First-principles data

When unstrained Mg2Si (Fm-3m) is measured, the volume is 21.22 Å³/atom (diffraction). Calculations on antifluorite Mg2Si (+0.8% uniaxial strain parallel to [111]) with WC yield an atomic volume of 21.3 A^3/atom.
With DFT (PBEsol), we obtain for Ta2Si [I4/mcm] (at 4 GPa) a volumetric strain of -1.682 %.
Calculations on Nb2Zr2CN [P4mm] with DFT (PBEsol) yield a bulk modulus B_0 of 195 GPa.
With DFT (PBEsol), we obtain for AlNiBN [P4/nmm] an atomic volume of 9.2 A^3/atom.
With PET-OMAD-S (machine-learned potential), we obtain for TiAgAl2 [P4/mmm] a second-order elastic constant C44 of 70.09 GPa, a ν_H of 0.295, a v_L (polycrystal) of 5.650 km/s, a polycrystalline shear wave velocity of 3.047 km/s and a Debye temperature from elastic wave velocities of 404.2 K.
Calculations on Li5Mg3 [Cmmm] with MEAM (force field) yield a bulk modulus B_0 of 17 GPa.
Experimentally, BaSnO3 (Pm-3m) at ambient pressure has a volume of 13.87 Å³/atom (diffraction). Calculations on cubic BaSnO3 [Pm-3m] (external pressure of 5 GPa) with PBE+D3(BJ)+SOC yield an atomic volume of 14.1 A^3/atom.
Calculations on Ag2CuAl [P3m1] with DFT (r2SCAN) yield a bulk modulus B_0 of 113 GPa.
With DFT (r2SCAN), we obtain for TiTaGe2 [Pmmm] a mean density of states in a window of roughly ±0.2 eV centred on E_F of 0.695 states/eV per atom, a Fermi velocity averaged over the Fermi surface of 4.089 10⁵ m/s, a direction-averaged Drude plasma frequency of 5.559 eV and an orientation-averaged ρλ product of 9.525 10⁻¹⁶ Ω m².
With DFT (r2SCAN), we obtain for RbLuTe2 [R-3m] a calculated energy band gap of 1.60 eV.
In experiments on Rb2GeF6 (P63mc), the volume is 16.35 Å³/atom (diffraction). Calculations on cubic Rb2GeF6 with PET-MAD-S 1.6 (machine-learned potential) yield an atomic volume of 17.1 A^3/atom.
Calculations on KLaTe2 [R-3m] with DFT-LDA yield a hole effective mass m_h* harmonically averaged over directions of 0.466 m0.
With DFT-LDA, we obtain for GaAs (-2.4% uniaxial strain parallel to [110]) a lowest zone-center optical phonon frequency (negative if imaginary) of 273.0 cm⁻¹.
Calculations on AuGa2 [Fm-3m] with DFT (r2SCAN) yield a mean density of states in a window of roughly ±0.2 eV centred on E_F of 0.291 states/eV per atom, a Fermi velocity averaged over the Fermi surface of 11.58 10⁵ m/s, a direction-averaged Drude plasma frequency of 7.726 eV and an orientation-averaged ρλ product of 10.48 10⁻¹⁶ Ω m².
Calculations on NaMgAs [P4/nmm] with DFT (PBEsol) yield an electron effective mass of 0.11 m0.
With DFT (PBEsol), we obtain for hcp Y (biaxial ε_∥ = -1.5%, (11-20) plane) an out-of-plane strain normal to (11-20) of 1.010 %.
With DFT (PBEsol), we obtain for LuTiH4 [P4/mmm] a mean density of states in a window of roughly ±0.4 eV centred on E_F of 0.300 states/eV per atom, a Voigt–Reuss–Hill shear modulus of 59.50 GPa, a Young's modulus (Voigt–Reuss–Hill average) of 153.0 GPa, a maximum phonon frequency at Γ (simulation cell) of 1290 cm⁻¹, a mixing enthalpy with respect to Fm-3m LuH2 and Fm-3m TiH2 of 36.93 meV atom⁻¹ and a ν_H of 0.286.
With PBE+D3(BJ), we obtain for CaSn2Ge2 [P-3m1] an atomic volume of 25.6 A^3/atom.
Experiment gives unstrained Ti (P63/mmc) a volume of 17.64 Å³/atom (diffraction). Calculations on Ti [P6/mmm] (+0.5% uniaxial strain along [1-100]) with PET-OMAD-S (machine-learned potential) yield an atomic volume of 16.5 A^3/atom.
Calculations on Cu (biaxial ε_∥ = -1.5%, (001) plane) with SevenNet-0 (machine-learned potential) yield a strain energy per atom of 2.190 meV atom⁻¹ and a mean biaxial stress (tension positive) of -2.070 GPa.
Calculations on CaMg2Sb2 [P-3m1] with DFT (r2SCAN) yield a calculated energy band gap of 1.19 eV.
With DFT (PBEsol), we obtain for Tl2Bi2Te3Se [Cm] an enthalpy of formation of -0.31 eV atom⁻¹.
Calculations on Cu3AgO2 [R-3m] with DFT (PBEsol) yield a bulk modulus B_0 of 89 GPa.
Calculations on ZnSiN2 [R-3m] (biaxial ε_∥ = -1%, (11-20) plane) with PET-OMat-S (machine-learned potential) yield an atomic volume of 8.7 A^3/atom.
Calculations on Pb4TeS3 [Pm-3m] with DFT (PBEsol) yield a bulk modulus B_0 of 56 GPa.
With MACE-MPA-0 (machine-learned potential), we obtain for TiP-type ZrAs [P63/mmc] (biaxial ε_∥ = +1.2%, (0001) plane) a strain energy per atom of 2.902 meV atom⁻¹ and a mean biaxial stress (tension positive) of 1.848 GPa.
In the lab, ZnSe (F-43m) shows a band gap of 2.7 eV (zincblende, 298 K). Calculations on ZnSe with HSE06@PBE yield a calculated energy band gap of 2.39 eV.
With DFT (PBEsol), we obtain for Ba2LaSbO6 [R-3] a lowest zone-center optical phonon frequency (negative if imaginary) of 34.40 cm⁻¹.
Calculations on Hf4Si3GeS4 [I-42m] with PET-OMAD-S (machine-learned potential) yield a polycrystalline shear wave velocity of 3.165 km/s and a Debye temperature from elastic wave velocities of 411.7 K.
Calculations on Tl3VSe4 [I-43m] with DFT-LDA (remark: doubtful: it includes the strain energy of another functional's geometry) yield an enthalpy of formation of -0.42 eV atom⁻¹.
Calculations on Mg3HgSe4 [P-43m] with DFT (PBEsol) yield a calculated lowest direct band-gap energy E_dir of 1.327 eV.
Experiment gives GeO2 (P42/mnm) a volume of 9.20 Å³/atom (diffraction). Calculations on β-cristobalite-type GeO2 [I-42d] with DFT (PBEsol) yield an atomic volume of 16.1 A^3/atom.